Within DFT (LDA), a sheet of PdP2S6 (C2) (1 layer) (remark: doubtful: it includes the strain energy of another functional's geometry) is found to have an E_f of -0.30 eV/atom.
Ga substituting for In (4-fold site) in SrPt2In2 (P-1) (1 in 12) was studied in HISS, where its average DOS within approximately ±0.4 eV of the Fermi level equals 0.379 states/eV per atom.
The (100) surface of RbNaSe (P4/nmm) (12.0 Å film) was studied in LAK, where its theoretical energy gap equals 2.13 eV.
The W(Mo) defect (next to 2 Mo and 6 Ta) in TaMo₂ (P-3m1, #164) (1 of 24 replaced) was studied in DFT-r2SCAN, where its ΔE_sub equals 0.14 eV.
Ag₃Sn (P6₃/mmc, #194) was studied in MGGAC, where its average DOS within approximately ±0.4 eV of the Fermi level equals 0.256 states/eV per atom.
Within DFT-HSE06, Ta₁₉VMo₁₂ (I4mm, #107) is found to have an average DOS within approximately ±0.4 eV of the Fermi level of 0.739 states/eV per atom.
The (100) surface of In4GaAs2Sb3 (Imm2) (8.9 Å film) was studied in DFT-r2SCAN, where its theoretical Eg (direct) equals 0.905 eV.
Within HSEsol, InSb₂Se (R3m, #160) is found to have an average DOS within approximately ±0.2 eV of the Fermi level of 0.343 states/eV per atom and an average band velocity magnitude at EF of 6.541 10⁵ m/s.
Within rev-vdW-DF2, a (0001)-oriented surface of Au₂Sn₃ (P6₃/mmc, #194) (film thickness 13.1 Å) (remark: doubtful) is found to have an average DOS within approximately ±0.2 eV of the Fermi level of 0.577 states/eV per atom.
Within r²SCAN+SOC, the V(Ir)⁰ defect (next to 8 Hf, 4 Ir and 2 Rh) in Hf₆Ir₅Rh (P-1, #2) (pure-element reservoirs, 24-atom supercell) (remark: doubtful: it includes the strain energy of another functional's geometry) is found to have an E_form of 2.48 eV.
A (110)-oriented surface of Ag₂PdSnF₈ (P-1, #2) (film thickness 11.2 Å) was studied in vdW-DF-cx (remark: doubtful: it includes the strain energy of another functional's geometry), where its E_surf equals 0.26 J/m2.
Nb substituting for La in tetragonal LaVO4 (I41/amd) (1 in 6) was studied in DFT-HSE06, where its theoretical width of the largest electronic gap close to EF equals 3.523 eV and its theoretical ε(lowest unoccupied) − ε(highest occupied) equals 0.680 eV. When LaVO4 (P21/c) is measured, the optical gap is 3.4 eV (roughly, from a Tauc plot that assumes an indirect gap, at room temperature, by diffuse reflectance, on a polycrystal).
Within DFT-r2SCAN, CsCaI3 (R-3c) is found to have an E_f of -1.99 eV/atom.
Within DFT-r2SCAN, the (110) surface of Zr2MoCu (P4/mmm) (9.4 Å film) is found to have an E_surf of 1.94 J/m2.
Within HISS, a (100)-oriented surface of EuAgSeF (P4/nmm, #129) (film thickness 10.2 Å) (remark: doubtful) is found to have a CBM depth below vacuum of 2.72 eV.
Zr₄IrGa (I422, #97) was studied in PET-OMAD-S (machine-learned potential), where its lowest zone-centre optic mode frequency (negative when imaginary) equals 73.29 cm-1.
A neutral Al vacancy in Sr3Al2SnO9 (P-3m1) (45-atom cell) was studied in DFT-PBEsol, where its average DOS within approximately ±0.4 eV of the Fermi level equals 0.715 states/eV per atom.
A (10-10)-oriented surface of TiCoSn (P6₃/mmc, #194) (film thickness 11.4 Å) was studied in MACE-MPA-0 (machine-learned potential), where its E_surf equals 1.82 J/m2.
A (001)-oriented surface of Cr₄Ni (Fmmm, #69) (film thickness 9.9 Å) was studied in PET-OMat-S (machine-learned potential), where its E_surf equals 3.19 J/m2.
The Sc(W) defect in WO₂ (tungsten dioxide) (Fm-3m, #225) (1 of 8 replaced) was studied in SCAN+rVV10, where its average DOS within approximately ±0.4 eV of the Fermi level equals 1.055 states/eV per atom.
Within SOGGA, the (110) surface of Co2Pd2Ni3 (Imm2) (10.4 Å film) is found to have a net magnetic moment μ of 0.93 Bohr magnetons per atom.
Sr₂CaI₆ (C2/m, #12) was studied in PET-MAD-S 1.6+D3(BJ) (machine-learned potential) (remark: without LO-TO splitting), where its highest-frequency Γ mode without LO–TO splitting equals 188 cm-1.
Within DFT-r2SCAN, a (10-10)-oriented surface of Y₂ScGa₆ (P6/mmm, #191) (film thickness 12.7 Å) (remark: doubtful: it includes the strain energy of another functional's geometry) is found to have an E_surf of 1.16 J/m2.
A 2D sheet of Sb₂STe₂ (P2/m, #10) (2 ML) was studied in DFT (LDA), where its CBM depth below vacuum equals 5.01 eV.
Within TM, ordered GaAl₀.₅In₀.₅Se₃ (Cm, #8) is found to have an effective mass of electrons of 0.17 m0.
Within DFT-PBEsol, the (110) surface of AuAg8 (I4/mmm) (6.1 Å film) is found to have a work function φ of 4.43 eV.
MgBeGe₂P₃Sb (P1, #1) was studied in DFT-r2SCAN, where its atomic volume equals 21.6 Å^3/atom.
Within HSE12s, the Ta(Ti)⁰ defect in TiAlTa₂C₄ (P2/m, #10) (supercell size: 32 atoms) is found to have an average DOS within approximately ±0.4 eV of the Fermi level of 0.193 states/eV per atom.
Within DFT-HSE06, a (100)-oriented surface of CaPdBi (Pnma, #62) (film thickness 11.1 Å) (remark: doubtful: the cells may differ in a second way, such as a distortion that only some of them made, so their differences needn't come from the stated change) is found to have an average DOS within approximately ±0.2 eV of the Fermi level of 0.360 states/eV per atom.
Within DFT-HSE06, a (001) film of TiTa2Ge6 (about 14 Å thick ({0001} on the underlying hexagonal axes), with Nb for the outermost Ta) is found to have a theoretical energy gap of 0.00 eV.
Within r²SCAN-L, the Cd(Ag) defect (site 2 of 2) in MgAg₆Bi (P-6m2, #187) (1 of 18 replaced) is found to have an average DOS within approximately ±0.4 eV of the Fermi level of 0.329 states/eV per atom.
Within DFT-r2SCAN, the (100) surface of GeS2 (Fdd2) (9.2 Å film) is found to have an E_vac − E_VBM of 5.91 eV.